TiMoC [P3m1], neutral Ti-on-Mo antisite defect, 27-atom host supercell, chemical potentials taken from the elemental phases; r2SCAN (remark: doubtful: it includes the strain energy of another functional's geometry); formation energy -0.71 eV
PdNiSi2, (010)-cut slab, ≈11-Å-thick layer with the outermost Si substituted by Sn, indices in the ordered crystal's lattice basis; PBE; work function 4.22 eV
Ba2AlAs, (010)-cut slab, ≈8-Å-thick layer with the outermost Al substituted by Sn, indices in the ordered crystal's lattice basis; PBE; mean distance to the nearest neighbour 3.080 Å; height between the outermost atoms 5.898 Å; distance from a replaced site to the nearest atom of the rest of the film 2.764 Å
NaMo3Se3 [P63/m], Ca substituting for Na, 1 in 4; PBEsol; substitution energy -0.77 eV
ZrPtS2Se2, 2D slab; r2SCAN; computed widest gap near the Fermi level 0.948 eV; computed gap between filled and empty levels 0.948 eV
GaAlNP [P3m1]; PBEsol; lattice constant a 3.499 Å; lattice constant c 5.815 Å; density 3.817 g/cm³; mean distance to the nearest neighbour 2.034 Å; shortest distance between two atoms 1.888 Å
CoNiAl2(001) [P21], thickness t = 13.7 Å; vdW-DF2 (remark: doubtful: it includes the strain energy of another functional's geometry); surface energy 2.00 J/m²
HgZn3S4(11-20) [P3m1], thickness t = 9.6 Å; PBE+D3(BJ) (remark: doubtful: it includes the strain energy of another functional's geometry); surface energy 0.49 J/m²
t-hafnium(IV) oxide(100), thickness t = 3.6 Å; HSE06@PBE; computed smallest direct gap 5.694 eV; vs measured: bulk HfO2 (phase not stated): smallest direct gap 5.9 eV
CsPbICl2 [P4/mmm]; PET-OMAD-S (machine-learned potential); formation energy -1.39 eV per atom
MnP-type PdSi [Pnma], (010) surface, 6.9 Å film; PET-OMat-S (machine-learned potential); surface energy 1.20 J/m²
In6P3SbAs2 [P31m], (10-10) surface, 12.8 Å film; PBEsol; ionization energy 4.96 eV
β-cobalt metal(001), thickness t = 15.6 Å; PW91 (remark: doubtful: it includes the strain energy of another functional's geometry); surface energy 2.80 J/m²; vs measured: Co (Fm-3m): mean surface energy 2.282 J/m² (high temperature, near melting point)
Ga5AlSb5P [Cm]; PBE; energy of mixing from Ga5AlSb6 and Ga5AlP6 in the Cm structure 33.61 meV/atom
CaCdGeP2 [P63mc]; PBE0+D3(BJ)-ATM; computed band gap 1.19 eV
GaAlN2 [P3m1], neutral N monovacancy (site 6 of 6), supercell of 48 atoms; PBEsol; computed widest gap near the Fermi level 2.375 eV; computed gap between filled and empty levels 0.000 eV
TaNbC2 [P-6m2]; RPBE (remark: doubtful: it includes the strain energy of another functional's geometry); formation energy -0.47 eV per atom
manganese metastannate [R32]; PBEsol (remark: not the ground state; doubtful); density of states within about 0.4 eV of the Fermi level 0.120 states/eV per atom; spin polarisation near the Fermi level 68.25 %
monoclinic zirconium(IV) oxide(010) [P21/c], thickness t = 10.5 Å; PBE; ionization energy 3.62 eV
CuTeBr [Fddd]; PBE+D3(BJ); electron effective mass 0.39 electron masses
alpha-Na2MgPb(10-10), thickness t = 13.4 Å; SevenNet-l3i5+D3(BJ) (machine-learned potential); surface energy 0.60 J/m²
Hf2ZrS5Se [P3m1], Sb-for-Se substitution, 1 out of 4; r2SCAN+D3(BJ); substitution energy 2.81 eV
HfMo2 [Fd-3m], neutral Hf vacancy, 24-atom cell, Mo-rich; PET-OMat-S (machine-learned potential); formation energy 4.37 eV
beta-tritin tetranitride(0001), thickness t = 6.9 Å; PBE; electron affinity 4.97 eV
ZnInAlO4 [Imma], Cd-for-In substitution, 1 out of 4; PBEsol; substitution energy 2.85 eV
Ni2GeSi(010) [Pmn21], thickness t = 15.8 Å; PBEsol; surface energy 1.99 J/m²
Ga2PSb(100) [Pmn21], thickness t = 4.1 Å; PBE; surface energy 0.35 J/m²
Si2AsP, neutral P-on-As antisite defect (site 2 of 3) in a sheet, 36-atom host supercell, chemical potentials taken from the elemental phases; LDA (remark: doubtful: it includes the strain energy of another functional's geometry); formation energy -0.18 eV
NbWCSi [Pmm2]; PBE; density of states within about 0.4 eV of the Fermi level 0.438 states/eV per atom
Fe4Co, (100) film, about 11 Å thick ({211} on the underlying cubic axes), with Mn for the outermost Fe; PBEsol; mean distance to the nearest neighbour 2.408 Å; height between the outermost atoms 10.33 Å; distance from a replaced site to the nearest atom of the rest of the film 2.393 Å
Al12As9Sb2P [Pm]; LDA; electron effective mass 0.18 electron masses
wurtzite zinc telluride, Bi-for-Te substitution, 1 out of 18; PBE0; computed widest gap near the Fermi level 1.585 eV; computed gap between filled and empty levels 0.797 eV; largest spin moment on one atom 0.285 μB; vs measured: ZnTe (P63mc): band gap 2.3 eV (nanostructure, micro-photoluminescence of single nanowires at room temperature)